DFT results

Calculations on pyrophanite (MnTiO3) in R-3 with B3LYP yield a m_spin(Mn) of 4.16 μB. Experimentally, MnTiO3 (R-3) has an ordered moment of 4.55 μB (trigonal, for Mn, 4.2 K). With r2SCAN+D3, we obtain for blythite (Mn5Si3O12) (remark: D3 may have made this false) a m_spin(Mn) of 4.35 μB. With HSEsol, we obtain for HoMnO3 in P63cm (remark: 4f moments left out) a m_spin(Mn) of 3.20 μB. In experiments on HoMnO3 (P63cm), the ordered moment is 3.5 μB (hexagonal, for Mn, 4.2 K). With r2SCAN+D4, we obtain for MnPSe3 in R-3 a m_spin(Mn) of 4.39 μB. As measured, it has an ordered moment of 3.6 μB (for Mn, 1.5 K, neutron powder diffraction). Calculations on NiAs-type MnAs with r2SCAN+rVV10 yield a m_spin(Mn) of 3.68 μB and a m_spin(As) of 0.17 μB. As measured, it has an ordered moment of 3.3 μB (for Mn, 4 K, neutron diffraction) and an ordered moment of 0.23 μB (NiAs type, for As, magnitude only, polarized neutron diffraction). With PBE+D3, we obtain for Bi2MnTe4 in R-3m (remark: D3 may have made this false) a m_spin(Mn) of 4.17 μB. Experiment gives Bi2MnTe4 (R-3m) an ordered moment of 4.04 μB (for Mn, 10 K, neutron powder diffraction). Calculations on alpha-MnSO4 with r2SCANh yield a m_spin(Mn) of 4.23 μB. In the lab, it shows an ordered moment of 4.8 μB (orthorhombic, for Mn, 4.2 K). With vdW-DF2, we obtain for BaMn2As2 in I4/mmm a m_spin(Mn) of 3.54 μB. In experiments on BaMn2As2 (I4/mmm), the ordered moment is 3.88 μB (tetragonal ThCr2Si2-type, for Mn, 10 K, neutron powder diffraction). With r2SCANh, we obtain for Sm2Mn3Sb4S12 in C2/m (remark: 4f moments left out) a m_spin(Mn) of 4.33 μB. With r2SCAN+rVV10, we obtain for Mn2ZnAs2 in P-3m1 a m_spin(Mn) of 3.92 μB. With DFT-r2SCAN, we obtain for Heusler Ru2MnSi in Fm-3m a m_spin(Mn) of 3.31 μB. With PBE0, we obtain for Na2MnGe2Se6 in I4/mcm a m_spin(Mn) of 4.43 μB. Calculations on Cs2KMnF6 in Fm-3m with B3LYP yield a m_spin(Mn) of 3.29 μB. With DFT-PBE, we obtain for rock-salt MnO in Fm-3m a m_spin(Mn) of 4.04 μB. As measured, it has an ordered moment of 4.79 μB (for Mn). With DFT-PBE, we obtain for Heusler Cu2MnIn a m_spin(Mn) of 3.65 μB. Calculations on ZnMn2O4 in I41/amd with DFT-PBEsol yield a m_spin(Mn) of 3.03 μB.